When tetragonal ordered CuIn0.5Ga0.5S2 (space group I-4) is calculated with SevenNet-l3i5 (machine-learned potential), the average volume per atom is 20.4 A^3/atom.

We ran PBEsol on hcp Co and found that its lowest optical-branch frequency at the BZ center (negative for an imaginary mode) is 163.6 cm-1.

We ran PBE+D3(BJ) on TaNb3S4Se4 (space group P3m1) and found that its ΔHf is -0.99 eV per atom.

When trigonal In3AlGa2P6 (space group P31m) ((0001)-plane biaxial strain: +2%, cell clamped out of plane) is calculated with PBEsol (remark: without LO-TO splitting), the top zone-centre optical mode is 394 cm-1.

We ran HSE06@PBE on a freestanding sheet of BiInSe3 (+3.6% in-plane uniaxial strain perpendicular to the shortest lattice vector, other dimensions fixed) and found that its ionization energy is 6.15 eV.

We ran r²SCAN on tetragonal Nb2O5 (space group I4/mmm) and found that its ΔHf is -2.72 eV per atom. As measured, Nb2O5 (phase not stated) has a formation enthalpy of -2.82 eV/atom (298 K, combustion calorimetry).

When hexagonal MoP (space group P-6m2) ((0001) plane strained biaxially by +1.2%) is calculated with optB88-vdW, the DOS within ~0.2 eV of EF is 0.446 states/eV per atom, the average Fermi velocity is 5.539 10⁵ m/s and the average of the two in-plane principal stresses (tension taken as positive) is 4.064 GPa.

When Zn2AsI (space group R-3m) is calculated with PET-MAD-S 1.6 (machine-learned potential) (remark: without LO-TO splitting), the top zone-centre optical mode is 146 cm-1.

We ran PBEsol on a sheet of W4Te3S5 (-0.75% biaxial strain in its plane) and found that its average distance from each atom to its closest neighbor is 2.483 angstrom, its height difference Δz between the highest and lowest atoms is 3.489 angstrom, its smallest first-neighbour distance of tungsten is 2.368 angstrom and its longest W–X distance (X = first-shell neighbor) is 2.816 angstrom.

When a sheet of SrBiSe2F (on the lattice of SrBiS2F) is calculated with LAK, the electron affinity is 4.01 eV.

We ran PBE on La2ScTiO6 (space group P4/mmm) and found that its maximum local spin moment is 0.263 Bohr magnetons.

When Zr2CSn MAX phase (space group P63/mmc) is calculated with PBEsol, the DOS within ~0.2 eV of EF is 0.400 states/eV per atom.

We ran r²SCAN on wurtzite AlSb and found that its theoretical density is 4.191 g/cm3, its average distance from each atom to its closest neighbor is 2.672 angstrom, its unit cell dimension a is 4.355 angstrom, its unit-cell parameter c is 7.177 angstrom and its shortest distance between aluminum and a neighbouring atom is 2.672 angstrom. Measurements on AlSb (zinc blende, F-43m) find a density of 4.2775 g/cm³ (300 K, X-ray density).

We ran PBE+D3(BJ) on monoclinic ZrSSe (space group C2/m) (+1.5% [010] uniaxial strain) and found that its E_strain is 1.836 meV atom⁻¹ and its uniaxial normal stress (compression negative) is 1.674 GPa.

We ran PBE+D3(BJ) on hexagonal ordered W0.5Mo0.5Se2 (space group P-6m2) ((0001) plane strained biaxially by +1%) (remark: doubtful) and found that its mean electronic dielectric constant ε∞ is 13.81 and its long-wavelength index of refraction (isotropic average) is 3.716.

We ran r²SCAN on rock-salt InN (at the lattice parameters of ZrN) and found that its average distance from each atom to its closest neighbor is 2.294 angstrom and its mean In-site bond distance (CN = 6) is 2.294 angstrom.

We ran PBEsol on tetragonal ordered PbZr0.5Ti0.5O3 (space group P4mm) ((001) plane strained biaxially by -1.2%) (remark: without LO-TO splitting) and found that its top zone-centre optical mode is 792 cm-1.

When L12 SnPt3 is calculated with PBE, the lowest optical-branch frequency at the BZ center (negative for an imaginary mode) is 83.48 cm-1.

We ran PBE on wurtzite SnC (space group P63mc) (+1.5% biaxial strain in the (0001) plane, other dimensions held) (remark: without LO-TO splitting) and found that its top zone-centre optical mode is 596 cm-1.

We ran GW (G0W0@PBEsol) on tetragonal YScInN3 (space group I4mm) ((100) plane strained biaxially by -3%) and found that its theoretical minimum direct energy gap is 1.291 eV.

We ran PBE+D3(BJ) on tetragonal ordered AlAs0.4Sb0.6 (space group I-4m2) and found that its CBM effective mass is 0.15 mₑ.

When rhombohedral Sb2Se3 (space group R-3m) is calculated with r2SCAN+rVV10, the average volume per atom is 27.2 A^3/atom. In experiments on Sb2Se3 (Pnma), the volume is 26.92 Å³/atom (diffraction).

When orthorhombic ordered Mg0.375Cd0.25Zn0.375Se (space group Cmm2) is calculated with GLLB-SC, the CBM effective mass is 0.17 mₑ.

We ran rev-vdW-DF2 on h-BN (under +3.38% shear between [11-20] and [1-100]) and found that its theoretical minimum direct energy gap is 3.504 eV. In the lab, BN (hexagonal layered, P63/mmc) shows a smallest direct gap of 6.36 eV (film, 300 K, photocurrent excitation spectroscopy).